We ran r2SCAN on La$_{8}$Ni$_{3}$CoO$_{16}$ [No. 12] and found that its bulk modulus is 136 GPa.
We ran r2SCAN on the (101) surface of Ca5Pt3 [I4/mcm] and found that its surface energy is 0.7 J/m².
We ran r2SCAN on Pb2Y4N3 [R-3m] and found that its density is 7.72 g/cm³, its cohesive energy is 5.43 eV/atom and its states at Fermi level is 0.377 per eV per atom.
We ran r2SCAN on TiNb$_{4}$S$_{4}$ [No. 166] and found that its energy of formation is -1.1 eV per atom.
We ran r2SCAN+U on Ni$_{38}$TeO$_{40}$ [No. 8] and found that its energy of formation is -1.2 eV per atom.
When LiBa$_{2}$WO$_{6}$ [No. 225] is calculated with r2SCAN, the largest atomic moment is 0.17 μB, the magnetisation is 0.08 T and the lead of parallel spins over the best other order is 10 meV per magnetic atom.
We ran r2SCAN on ordered Cs$_{0.5}$Li$_{0.5}$BC$_{7}$ [No. 10] and found that its shear modulus is 75 GPa and its Young's modulus is 185 GPa.
When Ti$_{3}$Co$_{4}$Sb$_{3}$ [No. 44] is calculated with r2SCAN, the net moment is 0.3 μB per atom.
When a (001) slab of Na$_{4}$LiCu$_{5}$O$_{6}$F$_{2}$ [No. 11] (slab: large) is calculated with r2SCAN, the adsorption energy of O by r2SCAN is 3.00 eV and the adsorption energy of O less that of OOH by r2SCAN is -1.13 eV.
When LuHf$_{2}$Pt$_{3}$Sn$_{2}$Bi [No. 44] is calculated with r2SCAN (remark: with spin-orbit coupling), the energy above competing phases is 31 meV/atom.
When HfNi4Cu [P63mc] is calculated with r2SCAN, the energy of formation is -0.3 eV per atom.
When the (10-11) surface of Sn9Sb6OSe2 [P31m] is calculated with r2SCAN (remark: may be polar), the surface energy is 0.3 J/m².
When a hydrogen interstitial defect (H$_\text{i}$) in ordered ZnSn$_{0.5}$Ge$_{0.5}$P$_{2}$ [No. 82] is calculated with r2SCAN, the volume that one added H atom takes up is 12.7 Å³ and the change of the cell's net moment with one H atom added is 0.00 μB.
When Th3P4 [I-43d] is calculated with r2SCAN, the theoretical band gap is 0.5 eV. In experiments on it, the band gap is 0.44 eV (experimental value quoted from Schoenes et al.).
We ran HSE06 on Sr4PbO5 [I4/m] and found that its volume is 17 Å³ per atom.
We ran PBEsol on W2Co3Ge [P63/mmc] and found that its energy of formation is -0.2 eV per atom.